First-principles data

Task: estimate the DFT-PBE result for Sc2Fe2Sn in P4/mbm.
Answer: highest spin moment of any atom 2.110 Bohr magnetons

Task: estimate the DFT (LDA) result for ZrMoSe2Te2 in Pm.
Answer: ΔHf -0.66 eV atom⁻¹

Q: What does PBE0@PBE give for ordered Si0.75Ge0.25O2 in C2/m?
A: The calculated lowest direct bandgap is 6.780 eV.

Task: estimate the HSE06@PBE result for Al4GaP4Sb in Cm (under biaxial strain of -4.5% in the (001) plane, other dimensions fixed).
Answer: calculated VBM–CBM gap 0.80 eV

Task: estimate the rVV10 result for InGaSeTe2 in R3m.
Answer: ΔHf -0.23 eV atom⁻¹

Task: estimate the DFT-r2SCAN result for B2 MgAg.
Answer: V/N 18.0 A^3/atom
Experiment gives it a volume of 18.16 Å³/atom (diffraction).

Task: estimate the DFT-PBEsol result for a sheet of HfZrSn2Se8 (uniaxial strain of +2.4% in the sheet plane, transverse to the shortest primitive vector).
Answer: length of lattice vector b 13.58 Å, d_min(Se–first shell) 2.655 Å and distance from Se to its farthest first-shell neighbor 2.796 Å

Q: What does DFT-PBEsol give for AlSi2Se6 in C222?
A: The near-Fermi-level density of states (DOS, window half-width ≈ 0.2 eV) is 0.670 states/eV per atom.

Task: estimate the PET-OMat-S (machine-learned potential) result for Fe2CoPd2Ni in Amm2 ([010] axis strained uniaxially by +3%).
Answer: V/N 12.9 A^3/atom

Q: What does DFT (LDA) give for GePbC2 in P-6m2?
A: The V/N is 16.9 A^3/atom.

Task: estimate the DFT-PBE result for GaAlAsSb in P3m1 (-1.5% biaxial strain in the (0001) plane) (remark: without LO-TO splitting).
Answer: highest phonon wavenumber at q = 0 (without LO–TO splitting) 350 1/cm

Task: estimate the rev-vdW-DF2 result for CoNiSi4 in R-3m ([0001] axis strained uniaxially by -1.5%).
Answer: V/N 12.8 A^3/atom

Task: estimate the DFT-PBE result for zinc-blende ZnS in F-43m (+0.5% biaxial strain in the (001) plane).
Answer: ΔE vs. the undeformed cell 0.272 meV per atom and avg. in-plane stress (+ = tension) 0.454 GPa

Task: estimate the DFT (LDA) result for Pb2GaTaN4 in P4mm.
Answer: calculated VBM–CBM gap 0.51 eV

Task: estimate the PET-OMat-S (machine-learned potential) result for anatase TiO2 (+3% shear deformation between [100] and [001]) (remark: without LO-TO splitting).
Answer: highest phonon wavenumber at q = 0 (without LO–TO splitting) 609 1/cm
When unstrained TiO2 (anatase, I41/amd) is measured, the highest zone-centre phonon is 639 cm⁻¹ (powder, Raman).

Task: estimate the DFT-r2SCAN result for face-centered cubic Ir.
Answer: V/N 14.3 A^3/atom
Experimentally, it has a volume of 14.15 Å³/atom (diffraction).

Task: estimate the DFT (LDA) result for Co3Pd2 in I4/mmm (alternating spin-up and spin-down (110) planes) (remark: doubtful: it includes the strain energy of another functional's geometry).
Answer: total energy with respect to the ferromagnetically initialised solution 229.1 meV per Co atom

Q: What does DFT-PBE give for W3GeSi5 in Cm?
A: The ΔHf is -0.25 eV atom⁻¹.

Task: estimate the DFT-PBE result for Ruddlesden–Popper Sr3Ti2O7 ([110] axis strained uniaxially by -1.6%).
Answer: mean ε_trans 0.398 %

Task: estimate the PET-OMat-S (machine-learned potential) result for CuAu-type In0.5Ga0.5P.
Answer: Voigt–Reuss–Hill shear modulus 37.29 GPa, polycrystalline Young's modulus (Hill) 94.38 GPa, elastic stiffness constant C11 123.4 GPa, elastic stiffness constant C12 27.47 GPa, elastic stiffness constant C13 49.61 GPa and elastic stiffness constant C33 103.7 GPa

Task: estimate the DFT-PBE result for ordered Hf0.5Ti0.5Si in P21/m ([100] axis strained uniaxially by -2.4%).
Answer: V/N 15.9 A^3/atom

Q: What does PET-OMat-S (machine-learned potential) give for FePtNi2 in Pmma (+3% biaxial strain in the (100) plane, other dimensions held)?
A: The ΔE vs. the undeformed cell is 29.63 meV per atom and the avg. in-plane stress (+ = tension) is 11.98 GPa.

Q: What does GFN1-xTB (tight binding) give for YInGa4N6 in Cm (+2.4% equibiaxial strain in (010))?
A: The ΔE vs. the undeformed cell is 6.967 meV per atom and the avg. in-plane stress (+ = tension) is 3.626 GPa.

Task: estimate the PBEsol+U result for cubic perovskite KNiF3 ([110] axis strained uniaxially by -1.2%).
Answer: magnetic moment 0.00 μB per atom

Task: estimate the LDA (VWN) result for α-SnSe in Pnma ([010] axis strained uniaxially by +1.5%).
Answer: calculated VBM–CBM gap 0.53 eV
Experiment gives unstrained SnSe (orthorhombic, Pnma) a band gap of 0.9 eV.

Q: What does DFT-PBE give for L11 NiCu in R-3m?
A: The ΔHf is 0.01 eV atom⁻¹.

Q: What does DFT-r2SCAN give for Zn2PBr in P-6m2?
A: The ΔHf is -0.20 eV atom⁻¹.

Q: What does DFT-PBE give for ordered Ge1.5Si1.5N4 in Pm (-3% equibiaxial strain in (001))?
A: The electron effective mass m* is 0.39 m₀.

Task: estimate the Stillinger-Weber (force field) result for Zn8S2Se3Te3 in Pm (-1.5% biaxial strain in the (001) plane).
Answer: V/N 23.8 A^3/atom

Q: What does DFT-PBEsol give for CuMnSeTe in R3m (remark: not the ground state)?
A: The near-Fermi-level density of states (DOS, window half-width ≈ 0.2 eV) is 0.323 states/eV per atom, the Fermi velocity averaged over the Fermi surface is 6.113 10⁵ m/s, the spin polarization near the Fermi level is 44.68 % and the highest spin moment of any atom is 3.822 Bohr magnetons.

Q: What does DFT-PBEsol give for Mg4AsBr5 in P-62m?
A: The V/N is 28.7 A^3/atom.

Q: What does AM05 give for Sc2InAlN4 in Pmmm?
A: The calculated VBM–CBM gap is 0.81 eV.